Calculated properties

LaAu2CdGa2 (P-3m1), +3% uniaxial strain along [0001]; DFT (r2SCAN); unit cell dimension a: 4.440 Å; c lattice constant: 7.537 Å; density ρ: 10.13 g/cm³; mean nearest-neighbour distance: 2.757 Å; minimum first-shell distance around La: 3.280 Å; longest La bond length in the first coordination shell: 3.768 Å
rhombohedral BGa<sub>3</sub>InP<sub>5</sub> (R3m, No. 160), -0.75% biaxial strain in the (11-20) plane; hybrid DFT (HSE06); unit cell dimension a: 3.777 Å; c lattice constant: 46.69 Å; density ρ: 4.204 g/cm³; mean nearest-neighbour distance: 2.253 Å; minimum first-shell distance around P: 1.946 Å; longest P bond length in the first coordination shell: 2.511 Å
Ti2Cu3 (I4/mmm); DFT (PBEsol); unit cell dimension a: 3.090 Å; c lattice constant: 14.03 Å; density ρ: 7.101 g/cm³; mean nearest-neighbour distance: 2.574 Å; minimum first-shell distance around Ti: 2.602 Å; longest Ti bond length in the first coordination shell: 3.090 Å [lab value: a = 3.13, c = 13.95 Å]
orthorhombic CTe<sub>2</sub> (carbon ditelluride) (Pnma, No. 62); r2SCAN+D3(BJ) (remark: doubtful); unit cell dimension a: 9.142 Å
hexagonal Co<sub>4</sub>CuPd (P-6, No. 174), +0.8% uniaxial strain along [11-20]; DFT (PBEsol); unit cell dimension a: 4.370 Å; c lattice constant: 4.103 Å; density ρ: 9.871 g/cm³; mean nearest-neighbour distance: 2.487 Å; minimum first-shell distance around Co: 2.468 Å; longest Co bond length in the first coordination shell: 2.642 Å
β-lead(II) oxide (Pbcm, No. 57), at 1 GPa; r2SCAN+rVV10; unit cell dimension a: 5.817 Å; b: 5.425 Å; c lattice constant: 4.714 Å; density ρ: 9.966 g/cm³; mean nearest-neighbour distance: 2.232 Å; minimum first-shell distance around Pb: 2.232 Å [lab value: PbO (Pbcm): a = 5.891, b = 5.489, c = 4.775 Å (diffraction, on the paper's own axes); PbO (yellow, Pbcm) at ambient pressure: density 9640 kg/m³ (298 K)]
cotunnite-type calcium hydride (Pnma, No. 62); DFT (PBEsol); unit cell dimension a: 5.808 Å; b: 3.532 Å; c lattice constant: 6.682 Å; density ρ: 2.040 g/cm³; mean nearest-neighbour distance: 2.269 Å [lab value: a = 5.97, b = 3.602, c = 6.834 Å (150 K, diffraction, on the paper's own axes), density 1.9 g/cm³ (orthorhombic, calculated from unit cell)]
Sr2PdAg (P21/m); DFT (r2SCAN); unit cell dimension a: 6.257 Å; b: 4.630 Å; c lattice constant: 8.650 Å; density ρ: 5.508 g/cm³; mean nearest-neighbour distance: 3.038 Å; conventional unit-cell parameter β: 110.4 deg
trigonal Ge<sub>6</sub>SSe<sub>3</sub>Te<sub>2</sub> (P3m1, No. 156), +1% biaxial strain in the (0001) plane; hybrid DFT (HSE06); unit cell dimension a: 4.028 Å; c lattice constant: 20.75 Å; density ρ: 5.468 g/cm³; mean nearest-neighbour distance: 2.693 Å; minimum first-shell distance around Ge: 2.593 Å; perpendicular strain ε<sub>⊥</sub> along the (0001) normal: -1.281 %
tetragonal BaLaMn<sub>2</sub>S<sub>5</sub> (P4/mmm, No. 123), +1.5% biaxial strain in the (001) plane; DFT (PBEsol); unit cell dimension a: 4.749 Å; c lattice constant: 8.736 Å; density ρ: 4.606 g/cm³; mean nearest-neighbour distance: 2.533 Å; minimum first-shell distance around S: 2.304 Å; longest S bond length in the first coordination shell: 2.393 Å
monoclinic Al<sub>3</sub>BaPt<sub>2</sub>Sr (Cm, No. 8); DFT (r2SCAN); unit cell dimension a: 11.88 Å; b: 4.203 Å; c lattice constant: 7.706 Å; density ρ: 7.110 g/cm³; mean nearest-neighbour distance: 2.752 Å; conventional unit-cell parameter β: 122.3 deg
trigonal Hf<sub>2</sub>S<sub>5</sub>SeSn (P3m1, No. 156), -1.5% biaxial strain in the (0001) plane; HSE06+D3; unit cell dimension a: 3.592 Å; c lattice constant: 18.41 Å; density ρ: 5.769 g/cm³; mean nearest-neighbour distance: 2.542 Å; minimum first-shell distance around Se: 2.641 Å; longest Se bond length in the first coordination shell: 2.641 Å
Ca2Ag8BiSb (P-4m2); DFT (r2SCAN); unit cell dimension a: 5.637 Å; c lattice constant: 8.010 Å; density ρ: 8.310 g/cm³; mean nearest-neighbour distance: 2.967 Å; minimum first-shell distance around Bi: 3.308 Å; longest Bi bond length in the first coordination shell: 3.484 Å
triclinic C<sub>10</sub>HgMn<sub>2</sub>O<sub>10</sub> (P-1, No. 2), +1.5% biaxial strain in the (010) plane; r2SCAN+rVV10; unit cell dimension a: 6.180 Å; b: 6.080 Å; c lattice constant: 9.384 Å; density ρ: 2.837 g/cm³; mean nearest-neighbour distance: 1.267 Å; minimum first-shell distance around O: 1.144 Å [lab value: C10HgMn2O10 (P-1): a = 6.325 Å (single crystal, single-crystal X-ray diffraction, on the paper's own axes)]
trigonal PtSSe (P3m1, No. 156), +0.5% uniaxial strain along [11-20]; r2SCAN+D3(BJ); unit cell dimension a: 3.637 Å; c lattice constant: 20.68 Å; density ρ: 8.557 g/cm³; mean nearest-neighbour distance: 2.444 Å; minimum first-shell distance around S: 2.406 Å; longest S bond length in the first coordination shell: 2.421 Å
monoclinic NiPd<sub>2</sub>Si<sub>8</sub>Ti<sub>5</sub> (Pm, No. 6), -2% biaxial strain in the (001) plane; DFT (r2SCAN); unit cell dimension a: 6.217 Å; b: 3.620 Å; c lattice constant: 9.989 Å; density ρ: 5.441 g/cm³; mean nearest-neighbour distance: 2.431 Å; minimum first-shell distance around Ni: 2.376 Å
tetragonal NaZnSb (sodium zinc antimonide) (P4/nmm, No. 129), +1.5% biaxial strain in the (001) plane; DFT (r2SCAN); unit cell dimension a: 4.488 Å; c lattice constant: 7.346 Å; density ρ: 4.717 g/cm³; mean nearest-neighbour distance: 2.922 Å; minimum first-shell distance around Sb: 2.776 Å; longest Sb bond length in the first coordination shell: 2.776 Å [lab value: unstrained NaZnSb (P4/nmm): a = 4.442 Å]
BaO6 (C2/c); DFT (r2SCAN); unit cell dimension a: 7.790 Å; b: 6.498 Å; c lattice constant: 8.517 Å; density ρ: 3.670 g/cm³; mean nearest-neighbour distance: 1.521 Å; conventional unit-cell parameter β: 101.7 deg
orthorhombic C<sub>2</sub>HCl<sub>5</sub> (Pnma, No. 62), +2.4% uniaxial strain along [001]; r2SCAN+D3(BJ); unit cell dimension a: 10.24 Å; b: 10.53 Å; c lattice constant: 6.337 Å; density ρ: 1.966 g/cm³; mean nearest-neighbour distance: 1.573 Å; minimum first-shell distance around Cl: 1.767 Å
trigonal MgSe<sub>2</sub>Te<sub>2</sub>Zn<sub>3</sub> (P3m1, No. 156); DFT (r2SCAN); unit cell dimension a: 4.206 Å; c lattice constant: 13.97 Å; density ρ: 4.914 g/cm³; mean nearest-neighbour distance: 2.541 Å
C7H4Br2O (P21/m), +1.5% biaxial strain in the (010) plane; HSE06+D3; unit cell dimension a: 4.149 Å; b: 14.76 Å; c lattice constant: 6.235 Å; density ρ: 2.297 g/cm³; mean nearest-neighbour distance: 1.259 Å; minimum first-shell distance around H: 1.084 Å
CaS2C2O6F6 (R-3); rev-vdW-DF2; unit cell dimension a: 5.242 Å; c lattice constant: 31.66 Å; density ρ: 2.237 g/cm³; mean nearest-neighbour distance: 1.460 Å [lab value: a = 5.605 Å (synchrotron X-ray powder diffraction)]
tetragonal Ag<sub>2</sub>MnS<sub>4</sub>Sn (I-4, No. 82); DFT (PBEsol); unit cell dimension a: 5.699 Å; c lattice constant: 11.09 Å; density ρ: 4.772 g/cm³; mean nearest-neighbour distance: 2.396 Å [lab value: Ag2MnS4Sn (orthorhombic): density 4.55 g/cm³ (from X-ray cell)]
rhombohedral Co<sub>4</sub>Ga<sub>2</sub>MnV (R-3m, No. 166), R-3m order with 100% unlike pairs; DFT (PBEsol); unit cell dimension a: 4.006 Å; c lattice constant: 19.61 Å; density ρ: 8.796 g/cm³; mean nearest-neighbour distance: 2.430 Å
NdPd2Ge2 (#139); DFT (PBEsol); unit cell dimension a: 4.234 Å; c lattice constant: 10.28 Å; density ρ: 9.049 g/cm³; mean nearest-neighbour distance: 2.640 Å
rhombohedral Pd<sub>3</sub>Se<sub>2</sub> (R32, No. 155); DFT (r2SCAN); unit cell dimension a: 6.457 Å; c lattice constant: 7.852 Å; density ρ: 8.384 g/cm³; mean nearest-neighbour distance: 2.544 Å
Fe5Co2 (C2/m), +3% uniaxial strain along [010]; DFT (PBEsol); unit cell dimension a: 8.764 Å; b: 2.883 Å; c lattice constant: 6.209 Å; density ρ: 8.495 g/cm³; mean nearest-neighbour distance: 2.427 Å; minimum first-shell distance around Fe: 2.427 Å
tetragonal InLa<sub>2</sub>Pt<sub>4</sub>Si<sub>3</sub> (P-4m2, No. 115), +2% biaxial strain in the (001) plane; DFT (r2SCAN); unit cell dimension a: 4.422 Å; c lattice constant: 10.03 Å; density ρ: 10.65 g/cm³; mean nearest-neighbour distance: 2.645 Å; minimum first-shell distance around In: 2.638 Å; longest In bond length in the first coordination shell: 2.638 Å
Lu2S3 (Pnma), -2% uniaxial strain along [001]; DFT (r2SCAN); unit cell dimension a: 10.49 Å; b: 3.786 Å; c lattice constant: 10.17 Å; density ρ: 7.335 g/cm³; mean nearest-neighbour distance: 2.714 Å; minimum first-shell distance around S: 2.686 Å [lab value: unstrained Lu2S3 (rhombohedral, R-3c): density 6.26 g/cm³ (298 K)]
beta-acetonitrile (C<sub>2</sub>H<sub>3</sub>N), at 2 GPa; HSE06+D3; unit cell dimension a: 5.676 Å; b: 5.008 Å; c lattice constant: 7.422 Å; density ρ: 1.292 g/cm³; mean nearest-neighbour distance: 1.111 Å; minimum first-shell distance around N: 1.154 Å [lab value: C2H3N (Cmc21): a = 6.187, b = 5.282, c = 7.887 Å (206 K, diffraction, on the paper's own axes)]
filled skutterudite As<sub>12</sub>LaOs<sub>4</sub>, at 6 GPa; DFT (r2SCAN); unit cell dimension a: 8.471 Å; density ρ: 9.828 g/cm³; mean nearest-neighbour distance: 2.482 Å; minimum first-shell distance around La: 3.222 Å; longest La bond length in the first coordination shell: 3.222 Å; change in cell volume: -3.698 % [lab value: As12LaOs4 (filled skutterudite, Im-3) at ambient pressure: a = 8.544 Å]
orthorhombic AlCuNiPt (Pmmm, No. 47); DFT (r2SCAN); unit cell dimension a: 3.513 Å; b: 3.760 Å; c lattice constant: 3.808 Å; density ρ: 11.37 g/cm³; mean nearest-neighbour distance: 2.573 Å